Experiment gives BaNiF4 (Cmc21) an ordered moment of 2 μB (for Ni, roughly, at 4.2 K, by neutron diffraction, on a powder). barium nickel fluoride [Cmc2_1, No. 36] was studied in r2SCAN+U, where its largest atom-resolved magnetic moment equals 1.73 μB, its volume magnetization μ0M equals 0.00 T and its ferromagnetic stabilization energy relative to the lowest competing magnetic order equals -30 meV per magnetic atom.